Task: estimate the GFN1-xTB (tight binding) result for NbW6 (Fmmm).
Answer: Hill-averaged shear modulus GH 134.3 GPa, Hill-averaged Young's modulus 347.4 GPa, Hill-averaged Poisson ratio 0.294, longitudinal sound speed in the polycrystalline material 5.236 km/s, transverse elastic wave velocity in the polycrystal 2.830 km/s and θD from the mean sound velocity 366.3 K

Task: estimate the MACE-MPA-0 (machine-learned potential) result for Cu3HfNaSe4 (P-43m).
Answer: Hill-averaged shear modulus GH 12.48 GPa, Hill-averaged Young's modulus 34.06 GPa, elastic stiffness c11 68.36 GPa, elastic stiffness c12 28.70 GPa, elastic stiffness c44 9.07 GPa and Hill-averaged Poisson ratio 0.365

Q: What does PET-MAD-S 1.6 (machine-learned potential) give for rock-salt SnSb (Fm-3m)?
A: The Hill-averaged shear modulus GH is 32.70 GPa, the Hill-averaged Young's modulus is 82.41 GPa, the elastic stiffness c11 is 131.8 GPa, the elastic stiffness c12 is 19.95 GPa, the elastic stiffness c44 is 22.48 GPa and the Hill-averaged Poisson ratio is 0.260.

Task: estimate the SevenNet-0 (machine-learned potential) result for ZnBi2SnO6 (R3).
Answer: Hill-averaged shear modulus GH 27.01 GPa, Hill-averaged Young's modulus 73.17 GPa, elastic stiffness c11 165.2 GPa, elastic stiffness c12 103.2 GPa, elastic stiffness c13 40.39 GPa and elastic stiffness c33 104.5 GPa

Task: estimate the SevenNet-l3i5 (machine-learned potential) result for Hf2O6Ti (C222).
Answer: Hill-averaged shear modulus GH 15.05 GPa, Hill-averaged Young's modulus 42.11 GPa, Hill-averaged Poisson ratio 0.399, longitudinal sound speed in the polycrystalline material 4.751 km/s, transverse elastic wave velocity in the polycrystal 1.949 km/s and θD from the mean sound velocity 229.9 K

Q: What does MACE-MPA-0 (machine-learned potential) give for Sn2GeSiO6 (R3)?
A: The Hill-averaged shear modulus GH is 24.68 GPa, the Hill-averaged Young's modulus is 63.39 GPa, the elastic stiffness c11 is 178.1 GPa, the elastic stiffness c12 is 59.14 GPa, the elastic stiffness c13 is 13.56 GPa and the elastic stiffness c33 is 40.04 GPa.

Q: What does PBEsol give for MgZn2PAs (P3m1)?
A: The Hill-averaged shear modulus GH is 38.30 GPa, the Hill-averaged Young's modulus is 98.05 GPa, the elastic stiffness c11 is 144.9 GPa, the elastic stiffness c12 is 55.30 GPa, the elastic stiffness c13 is 34.33 GPa and the elastic stiffness c33 is 133.6 GPa.

Task: estimate the PBEsol result for CuAu-ordered GaInP2.
Answer: Hill-averaged shear modulus GH 40.45 GPa, Hill-averaged Young's modulus 102.8 GPa, elastic stiffness c11 135.8 GPa, elastic stiffness c12 30.14 GPa and elastic stiffness c13 56.44 GPa

Task: estimate the MACE-MPA-0 (machine-learned potential) result for CN2TaV2 (P3m1).
Answer: Hill-averaged shear modulus GH 81.32 GPa, Hill-averaged Young's modulus 222.2 GPa, elastic stiffness c11 458.9 GPa, elastic stiffness c12 215.7 GPa, elastic stiffness c13 156.9 GPa and elastic stiffness c33 520.4 GPa

Task: estimate the MACE-MPA-0+D3(BJ) (machine-learned potential) result for BaOSrTe (P4/mmm).
Answer: Hill-averaged shear modulus GH 27.60 GPa, Hill-averaged Young's modulus 67.64 GPa, elastic stiffness c11 87.63 GPa, elastic stiffness c12 33.57 GPa, elastic stiffness c13 10.32 GPa and elastic stiffness c33 87.95 GPa

Q: What does PBE give for AsLi2O6Ta (R-3)?
A: The Hill-averaged shear modulus GH is 112.4 GPa, the Hill-averaged Young's modulus is 273.6 GPa, the elastic stiffness c11 is 297.6 GPa, the elastic stiffness c12 is 53.48 GPa and the elastic stiffness c13 is 115.7 GPa.

Task: estimate the PET-OMAD-S (machine-learned potential) result for cubic perovskite Br3CsPb.
Answer: Hill-averaged shear modulus GH 7.40 GPa, Hill-averaged Young's modulus 19.76 GPa, elastic stiffness c11 50.43 GPa, elastic stiffness c12 4.90 GPa, elastic stiffness c44 2.65 GPa and Hill-averaged Poisson ratio 0.336
Experiment gives Br3CsPb (Pm-3m) a C44 of 2.45 GPa (at 420 K, by inelastic neutron scattering, on a single crystal). Experiment gives Br3CsPb (Pnma) a Young's modulus of 15.8 GPa.

Q: What does EAM (force field) give for MgCu2-type Fe2Zr?
A: The Hill-averaged shear modulus GH is 101.8 GPa, the Hill-averaged Young's modulus is 262.9 GPa, the elastic stiffness c11 is 328.6 GPa, the elastic stiffness c12 is 149.5 GPa, the elastic stiffness c44 is 111.0 GPa and the Hill-averaged Poisson ratio is 0.291.
As measured, it has a shear modulus of 75.6 GPa (longitudinal and transverse sound velocities), a Young's modulus of 186 GPa (polycrystal, sound velocities) and a Poisson's ratio of 0.26 (polycrystal, derived from the sound-velocity E and G of Okada et al.).

Task: estimate the PET-OMAD-S (machine-learned potential) result for Ge2Si (C2/m).
Answer: Hill-averaged shear modulus GH 43.51 GPa, Hill-averaged Young's modulus 108.4 GPa, Hill-averaged Poisson ratio 0.245, empirically predicted hardness HV 6.570 GPa, longitudinal sound speed in the polycrystalline material 5.402 km/s and transverse elastic wave velocity in the polycrystal 3.138 km/s

Q: What does non-SCC DFTB (tight binding) give for beta-N4Si3?
A: The Hill-averaged shear modulus GH is 106.3 GPa, the Hill-averaged Young's modulus is 286.6 GPa, the elastic stiffness c11 is 457.5 GPa, the elastic stiffness c12 is 275.1 GPa, the elastic stiffness c13 is 188.5 GPa and the elastic stiffness c33 is 622.9 GPa.
When N4Si3 (P63/m) is measured, the shear modulus is 122 GPa (β, ceramic, hot-pressed, directional average), the Young's modulus is 310 GPa (β, ceramic, isotropic polycrystal), the C11 is 438 GPa (β, ceramic, single-crystal constants from X-ray elastic constants via Kröner model, gas-pressure sintered, X-ray diffraction sin²ψ), the C12 is 195 GPa (single crystal, Brillouin scattering), the C13 is 120 GPa (β, whiskers) and the C33 is 600 GPa (β).

Task: estimate the PET-OMAD-S (machine-learned potential) result for Si4Ta3Zr (Pmm2).
Answer: Hill-averaged shear modulus GH 67.13 GPa and Hill-averaged Young's modulus 177.2 GPa